Experimentally, BiSeI (Pnma) has a smallest direct gap of 1.39 eV (film, room-temperature photoluminescence peak). TASK predicts that a sheet of bismuth selenoiodide [P2_1/m, No. 11] (layer count 2) has a calculated smallest direct gap of 2.788 eV.

PET-OMat-S (machine-learned potential) predicts that ordered Ta1.5Nb0.5Mo [P4/mmm, No. 123] has a formation energy of -0.12 eV per atom.